DFT results

Q: What does LDA give for MgIr<sub>2</sub>CoC (space group #123)?
A: The V/N is 12.1 Å³ per atom.

Q: What does PBEsol give for Hf4CuAu3Ge8 (space group I-42m)?
A: The V/N is 17.1 Å³ per atom.

Task: estimate the rev-vdW-DF2 result for TiS<sub>3</sub> (space group #11).
Answer: V/N 18.3 Å³ per atom
In experiments on it, the volume is 18.12 Å³/atom (293 K, diffraction).

Q: What does SevenNet-0 (machine-learned potential) give for LaHfSbO<sub>6</sub> (space group #149) (+0.5% biaxial strain in the (11-20) plane)?
A: The V/N is 14.7 Å³ per atom.

Task: estimate the HSE06 result for UNi<sub>2</sub> (space group #63).
Answer: V/N 14.9 Å³ per atom
When UNi2 (P63/mmc) is measured, the volume is 14.69 Å³/atom (diffraction).

Task: estimate the PBEsol result for Pb<sub>3</sub>ZnSe<sub>2</sub>Te<sub>2</sub> (space group #166).
Answer: V/N 27.9 Å³ per atom

Q: What does SCAN give for MgSiO<sub>3</sub> post-perovskite (-3% biaxial strain in the (001) plane)?
A: The V/N is 7.7 Å³ per atom.
In experiments on unstrained MgSiO3 (Pbca), the volume is 10.39 Å³/atom (diffraction).

Q: What does PBEsol give for Pd3Al (space group I4/mmm)?
A: The V/N is 14.3 Å³ per atom.